{"formula": "PbSnSeTe (112̄0)", "sg": "#160", "case": "d_slab = 8.7 Å", "xc": "GGA-PBE", "ionization energy [eV]": 4.6}
{"formula": "ordered Sb₂Se₀.₅Te₂.₅ (010)", "sg": "#12", "case": "d_slab = 6.3 Å", "xc": "GGA-PBE", "mean distance to the nearest neighbour [Å]": 2.841, "distance between the film's outermost nuclei [Å]": 4.340, "shortest distance between two atoms [Å]": 2.721}
{"formula": "hcp magnesium", "sg": "#194", "case": "neutral native magnesium interstitial (Mgᵢ), 36-atom supercell", "xc": "GGA-PBEsol", "largest shift of a host atom [Å]": 0.999}
{"formula": "ordered CuIn₀.₅Ga₀.₅O₂", "sg": "#12", "case": "neutral gallium vacancy defect (VGa), 32-atom host supercell, chemical potentials taken from the elemental phases", "xc": "r²SCAN", "remark": "doubtful", "formation energy [eV]": 5.7}
{"formula": "ZrGe₂O₆", "sg": "#21", "xc": "MACE-MPA-0 (machine-learned potential)", "volume [Å³ per atom]": 20}
{"formula": "ordered Hf₀.₅Ti₀.₅O₂ (100)", "sg": "#31", "case": "d_slab = 7.8 Å", "xc": "PBEsol+U", "electron affinity [eV]": 3.1}
{"formula": "CaAu₂Cd", "sg": "#225", "xc": "r²SCAN", "density of states within about 0.4 eV of the Fermi level [states/eV per atom]": 0.352}
{"formula": "ordered Na₀.₅Li₀.₅TaO₃", "sg": "#146", "case": "neutral lithium antisite on the sodium site (LiNa), 40-atom supercell", "xc": "GGA-PBE", "mean outward shift of the defect site's first shell of neighbours [Å]": -0.074, "largest shift of a host atom [Å]": 0.126}
{"formula": "ordered Ta₀.₅Nb₀.₅C", "sg": "#187", "xc": "PET-OMAD-S (machine-learned potential)", "lowest optical phonon at the zone centre (negative if imaginary) [cm⁻¹]": 173.6}
{"formula": "tetragonal scheelite BVO", "case": "germanium-on-bismuth substitution (Ge_Bi), 1 of 4 replaced", "xc": "r²SCAN", "substitution energy [eV]": 1.8}
{"formula": "TaNb₂C₃ (001)", "sg": "#139", "case": "d_slab = 6.7 Å", "xc": "GGA-PBE", "density of states within about 0.2 eV of the Fermi level [states/eV per atom]": 0.382}
{"formula": "HfZr2CN2", "sg": "P-3m1", "case": "neutral C vacancy, 24-atom cell", "xc": "GGA-PBEsol", "mean outward shift of the defect site's first shell of neighbours [Å]": 0.063, "largest shift of a host atom [Å]": 0.064}
{"formula": "SrAg₄Au", "sg": "#187", "xc": "PET-OMAD-S (machine-learned potential)", "transverse speed of sound in a polycrystal [km/s]": 1.784, "elastic Debye temperature [K]": 216.8}
{"formula": "tin disulfide (SnS₂)", "sg": "#227", "case": "(001) face, d_slab = 10.4 Å", "xc": "GGA-PBEsol", "mean distance to the nearest neighbour [Å]": 2.525, "distance between the film's outermost nuclei [Å]": 8.258, "shortest distance between two atoms [Å]": 2.467}
{"formula": "YCI", "case": "Br substituting for I in a sheet, 1 in 8", "xc": "GGA-PBE", "lattice constant a [Å]": 3.890, "lattice constant b [Å]": 7.267, "height between the outermost atoms [Å]": 6.993, "mean distance from the doped site to its 3 nearest neighbours [Å]": 2.961, "change in area per atom [%]": -0.825}
{"formula": "K6Cl5Br", "sg": "P2/m", "xc": "GGA-PBE", "lattice constant a [Å]": 7.886, "lattice constant b [Å]": 4.551, "lattice constant c [Å]": 11.15}
{"formula": "Y3NbO7", "sg": "Cmcm", "xc": "GGA-PBEsol", "remark": "doubtful: it includes the strain energy of another functional's geometry", "formation energy [eV per atom]": -3.4}
{"formula": "BiSbTe3", "case": "neutral Te vacancy (next to 3 Bi and 3 Sb) in a sheet, 35-atom cell", "xc": "GGA-PBE", "ionization energy [eV]": 4.8}
{"formula": "ordered Sn₀.₅₆₂₅Si₀.₄₃₇₅", "sg": "#35", "xc": "r²SCAN", "density of states within about 0.4 eV of the Fermi level [states/eV per atom]": 0.045}
{"formula": "ordered Sb₂Se₁.₅Te₁.₅", "sg": "#12", "xc": "PBE+D3(BJ)", "volume [Å³ per atom]": 29}
{"formula": "L10 NiFe", "sg": "P4/mmm", "case": "(110) surface, 10.7 Å film", "xc": "GGA-PBEsol", "magnetic moment [μB per atom]": 1.7}
{"formula": "ordered BaZr₀.₅Ti₀.₅O₃", "sg": "#99", "case": "fluorine-on-oxygen substitution (FO) (next to 1 Ti), 1 of 24 replaced", "measured": "undoped BaZr0.5Ti0.5O3 (alloy, Pm-3m): band gap 3.3 eV (diffuse reflectance)", "xc": "GGA-PBE", "theoretical widest gap near the Fermi level [eV]": 2.442, "theoretical gap between filled and empty levels [eV]": 0.000}
{"formula": "Ti₂Fe₃Ga", "sg": "#194", "xc": "DFT-LDA", "theoretical band gap [eV]": 0.0}
{"formula": "rock salt lead telluride", "sg": "#225", "case": "neutral lead vacancy defect (VPb), 32-atom supercell", "xc": "GGA-PBE", "mean outward shift of the defect site's first shell of neighbours [Å]": 0.028, "largest shift of a host atom [Å]": 0.041}